Computed values

We ran LAK on Ag3Al2Cd3 (space group P-62m) and found that its density of states within about 0.2 eV of the Fermi level is 0.264 states/eV per atom.
When As2InN2Sb3 (space group P3m1) is calculated with r2SCAN-L, the volume is 26.8 Å³ per atom.
When AlCu2Se4Tl (space group I-4) is calculated with GGA-PBEsol, the lowest optical phonon at the zone centre (negative if imaginary) is 52.78 cm⁻¹, the mean lattice thermal conductivity at 300 K is 3.777 W/(m K), the lattice thermal conductivity across the c axis at 300 K is 3.931 W/(m K), the lattice thermal conductivity along the c axis at 300 K is 3.468 W/(m K) and the mean lattice thermal conductivity at 300 K with a single isotope of each element is 3.800 W/(m K).
When AlGaMgSSeTe2 (space group P1) ((010)-plane biaxial strain: +0.5%) is calculated with r²SCAN (remark: without LO-TO splitting), the top optical phonon is 401 cm⁻¹.
We ran vdW-DF-cx on Au3Li (space group P4/mmm) (on the lattice of Au3Zn) and found that its density of states within about 0.2 eV of the Fermi level is 0.298 states/eV per atom.
When Cu2NaSe2Tl (space group P-3m1) is calculated with PET-OMat-S (machine-learned potential), the shear modulus (Hill average) is 17.95 GPa, the Young's modulus (Hill average) is 46.94 GPa, the elastic constant C11 is 93.45 GPa, the elastic constant C12 is 45.27 GPa, the elastic constant C13 is 21.65 GPa and the elastic constant C33 is 42.33 GPa.
We ran GLLB-SC on BeHgSe3Zn (space group Imm2) and found that its mean electron mass is 0.12 electron masses.
When B4NP2As (space group Pm) is calculated with HSE, the volume is 10.5 Å³ per atom.
When Pt2SSe5Ta (space group P3m1) (+1.6% biaxial strain in (0001), no Poisson relaxation) is calculated with HSE06+D3(BJ), the density of states within about 0.2 eV of the Fermi level is 0.228 states/eV per atom, the energy relative to the unstrained cell is 7.353 meV/atom and the mean in-plane stress, positive in tension is 3.614 GPa.
We ran HSE on CaLaZnCu (space group P3m1) (remark: doubtful) and found that its mean Fermi velocity is 2.853 10⁵ m/s.
We ran HSE on Hf4N (space group Cmmm) (remark: doubtful: it includes the strain energy of another functional's geometry) and found that its energy of formation is -0.78 eV per atom.
When Al2Mg2S3Te2 (space group P-3m1) is calculated with HSE06+D3, the lowest optical phonon at the zone centre (negative if imaginary) is 29.98 cm⁻¹.
We ran MEAM (force field) on L12 Al3Ti (space group Pm-3m) (-0.5% strain applied along the [110] axis) (remark: without LO-TO splitting) and found that its top optical phonon is 378 cm⁻¹.
We ran mBJ on B3 BeS (4.5 GPa) and found that its theoretical smallest direct gap is 6.804 eV.
When Cs2Li2Cd2Te3Se (space group C2) is calculated with HSE, the theoretical band gap is 2.38 eV.
When BaMgAlSn2 (space group I-4m2) is calculated with GGA-PBEsol (remark: without LO-TO splitting), the top optical phonon is 238 cm⁻¹.
When ScTiW4 (space group F-43m) is calculated with GGA-PBEsol, the volume is 17.4 Å³ per atom.
We ran r²SCAN on CsLi2P (space group R-3m) and found that its density is 2.898 g/cm³, its mean distance to the nearest neighbour is 2.714 Å, its lattice constant a is 4.354 Å, its lattice constant c is 18.61 Å and its mean distance from the Cs site to its 14 nearest neighbours is 3.830 Å.
We ran HSE on BGa3P6Sb2 (space group Pmm2) and found that its density of states within about 0.4 eV of the Fermi level is 0.089 states/eV per atom.
We ran GGA-PBEsol on CCuNb2S2 (space group P3m1) ((11-20)-plane biaxial strain: -0.5%) and found that its density of states within about 0.2 eV of the Fermi level is 0.276 states/eV per atom, its energy relative to the unstrained cell is 0.756 meV/atom and its mean in-plane stress, positive in tension is -1.703 GPa.
We ran GGA-PBEsol on tetragonal BFe2 (4 GPa) and found that its density of states within about 0.2 eV of the Fermi level is 0.856 states/eV per atom, its spin polarisation near the Fermi level is -5.48 % and its largest spin moment on one atom is 1.619 μB. In the lab, BFe2 (tetragonal CuAl2-type, I4/mcm) at ambient pressure shows an ordered moment of 1.9 μB (for Fe).
When CrRh4 (space group I4/m) (+1% strain applied along the [100] axis) is calculated with r²SCAN, the density of states within about 0.2 eV of the Fermi level is 0.960 states/eV per atom, the spin polarisation near the Fermi level is 23.96 %, the largest spin moment on one atom is 2.872 μB, the energy relative to the unstrained cell is 1.239 meV/atom and the uniaxial stress, positive in tension is 2.887 GPa.
We ran GGA-PBEsol on Gd3YO4F4 (space group Cm) and found that its longitudinal speed of sound in a polycrystal is 5.556 km/s, its transverse speed of sound in a polycrystal is 2.962 km/s and its elastic Debye temperature is 414.7 K.
When AuCsS2 (space group P4/mbm) is calculated with PBEsol+D3(BJ), the volume is 26.7 Å³ per atom.